{"formula": "orthorhombic Y3GaS", "sg": "Cmcm", "xc": "r2SCAN+rVV10", "normalized volume derivative of the magnetic moment, (V/M)(dM/dV)": 1.93, "incompressibility K [GPa]": 72.4}
{"formula": "cubic GdRh", "sg": "Pm-3m", "xc": "r²SCAN", "normalized volume derivative of the magnetic moment, (V/M)(dM/dV)": 0.27, "incompressibility K [GPa]": 109}
{"formula": "VNi2Ru", "sg": "P4/mmm", "xc": "r²SCAN", "normalized volume derivative of the magnetic moment, (V/M)(dM/dV)": 5.38, "incompressibility K [GPa]": 248}
{"formula": "tetragonal DyCr2Ge2", "sg": "I4/mmm", "xc": "r²SCAN", "remark": "4f moments left out", "normalized volume derivative of the magnetic moment, (V/M)(dM/dV)": 0.82, "incompressibility K [GPa]": 94.6}
{"formula": "orthorhombic Co5Ni6Pt", "sg": "Cmmm", "xc": "r²SCAN", "normalized volume derivative of the magnetic moment, (V/M)(dM/dV)": 0.54, "incompressibility K [GPa]": 221}
{"formula": "tetragonal Sr2NiRh4Sb3", "sg": "P-4m2", "xc": "r²SCAN", "normalized volume derivative of the magnetic moment, (V/M)(dM/dV)": 2.00, "incompressibility K [GPa]": 108}
{"formula": "tetragonal Rh2MnSb", "sg": "I4/mmm", "xc": "r²SCAN", "normalized volume derivative of the magnetic moment, (V/M)(dM/dV)": 0.32, "incompressibility K [GPa]": 183}
{"formula": "tetragonal Zr2CrNiIr2Al2", "sg": "P-4m2", "xc": "r²SCAN", "normalized volume derivative of the magnetic moment, (V/M)(dM/dV)": 0.98, "incompressibility K [GPa]": 176}
{"formula": "trigonal Ba3AgSb2O9", "sg": "P-3m1", "xc": "r²SCAN", "normalized volume derivative of the magnetic moment, (V/M)(dM/dV)": 0.04, "incompressibility K [GPa]": 131}
{"formula": "Mn4AlGe", "sg": "Pmc21", "xc": "r²SCAN", "normalized volume derivative of the magnetic moment, (V/M)(dM/dV)": 0.90, "incompressibility K [GPa]": 80.6}
{"formula": "Ti2CuH2", "sg": "I4/mmm", "xc": "r²SCAN", "normalized volume derivative of the magnetic moment, (V/M)(dM/dV)": 4.78, "incompressibility K [GPa]": 144}
{"formula": "tetragonal La5Ge2Sb", "sg": "I4/mcm", "xc": "r²SCAN", "normalized volume derivative of the magnetic moment, (V/M)(dM/dV)": 1.27, "incompressibility K [GPa]": 48.1}
{"formula": "orthorhombic NdYbS3", "sg": "Cmcm", "xc": "r²SCAN", "remark": "4f moments left out", "normalized volume derivative of the magnetic moment, (V/M)(dM/dV)": -0.42, "incompressibility K [GPa]": 75.7}
{"formula": "cubic FeGe", "xc": "r²SCAN", "normalized volume derivative of the magnetic moment, (V/M)(dM/dV)": 1.91, "incompressibility K [GPa]": 106, "measured": "bulk modulus = 135 GPa (cubic B20, 230 K, high-pressure synchrotron powder diffraction)"}
{"formula": "orthorhombic ZrMnFe", "sg": "Amm2", "xc": "r²SCAN", "normalized volume derivative of the magnetic moment, (V/M)(dM/dV)": 1.32, "incompressibility K [GPa]": 106}
{"formula": "monoclinic MnCuAu4", "sg": "C2/m", "xc": "r²SCAN", "normalized volume derivative of the magnetic moment, (V/M)(dM/dV)": 0.27, "incompressibility K [GPa]": 141}
{"formula": "tetragonal La5Ga3", "sg": "P4/ncc", "xc": "r²SCAN", "normalized volume derivative of the magnetic moment, (V/M)(dM/dV)": 1.15, "incompressibility K [GPa]": 41.5}
{"formula": "ScMgFe4", "sg": "F-43m", "xc": "r²SCAN", "normalized volume derivative of the magnetic moment, (V/M)(dM/dV)": 0.81, "incompressibility K [GPa]": 100}
{"formula": "tetragonal Y2Zr", "sg": "I4/mmm", "xc": "r²SCAN", "normalized volume derivative of the magnetic moment, (V/M)(dM/dV)": 4.58, "incompressibility K [GPa]": 40.5}
{"formula": "tetragonal InMo4O6", "sg": "P4/mbm", "xc": "r2SCAN+U", "normalized volume derivative of the magnetic moment, (V/M)(dM/dV)": 1.40, "incompressibility K [GPa]": 108}
{"formula": "rhombohedral LaCo2Zn", "sg": "R-3m", "xc": "r²SCAN", "normalized volume derivative of the magnetic moment, (V/M)(dM/dV)": 1.08, "incompressibility K [GPa]": 79.9}
{"formula": "La4Re6O19", "sg": "I23", "xc": "r²SCAN", "normalized volume derivative of the magnetic moment, (V/M)(dM/dV)": 3.64, "incompressibility K [GPa]": 133}
{"formula": "double perovskite Sr2YMoO6", "xc": "r2SCAN+U", "normalized volume derivative of the magnetic moment, (V/M)(dM/dV)": 0.58, "incompressibility K [GPa]": 145}
{"formula": "orthorhombic Sc7Si2Te2", "sg": "Imm2", "xc": "r²SCAN", "normalized volume derivative of the magnetic moment, (V/M)(dM/dV)": 1.65, "incompressibility K [GPa]": 78.0}